Task: estimate the r2SCAN meta-GGA result for Ba4 K2 O9 Si2 [I4/m].
Answer: magnetic moment 0.0 μ_B/atom

Task: estimate the r2SCAN meta-GGA result for antifluorite lithium sulfide [Fm-3m].
Answer: V/N 15 Å³/atom
In the lab, it shows a volume of 15.62 Å³/atom (diffraction).

Q: What does r2SCAN+rVV10 give for rubidium hexabromoplatinate [P63mc]?
A: The V/N is 31 Å³/atom.

Task: estimate the r2SCAN meta-GGA result for Co1 Dy2 O6 Ru1 [P21/c].
Answer: mass per unit volume 8.56 g cm⁻³ and ΔE vs. competing phases 36 meV atom⁻¹

Task: estimate the r2SCAN meta-GGA result for GdYMg2Au4 [P4/mmm].
Answer: maximum local moment m_max 7.10 Bohr magnetons, magnetization 0.52 T, abs((N_↑ − N_↓)/(N_↑ + N_↓)) at EF 0.0 % and energetic preference for ferromagnetism over the lowest-lying alternative ordering 8 meV per magnetic atom

Task: estimate the r2SCAN meta-GGA result for Lu1 Nb1 O6 Sr2 [I4/m].
Answer: ΔEf -3.4 eV/atom

Task: estimate the G0W0 with spin-orbit coupling result for ordered Cs0.2Rb0.8F [C2/m].
Answer: theoretical band-gap energy 9.5 eV

Task: estimate the r2SCAN+D4 result for As1 Br3 Cl2 [P63/mmc].
Answer: ΔEf -0.4 eV/atom

Q: What does r2SCAN meta-GGA give for Cu1 Ni1 O2 [C2]?
A: The ΔEf is -0.9 eV/atom.

Q: What does DFT (PBE) give for YAuSi [P63/mmc]?
A: The mass per unit volume is 8.34 g cm⁻³, the ΔE vs. competing phases is -70 meV atom⁻¹, the energy of cohesion is 4.78 eV/atom and the Fermi-level density of states is 0.45 per eV per atom.

Q: What does r2SCAN+U+rVV10 give for Cl5 Co1 Cs2 [P4/mmm]?
A: The maximum local moment m_max is 2.10 Bohr magnetons, the magnetization is 0.00 T and the energetic preference for ferromagnetism over the lowest-lying alternative ordering is -51 meV per magnetic atom.

Task: estimate the HSE06 hybrid DFT result for Ra2BaTiS5 [Fmmm].
Answer: theoretical band-gap energy 2.3 eV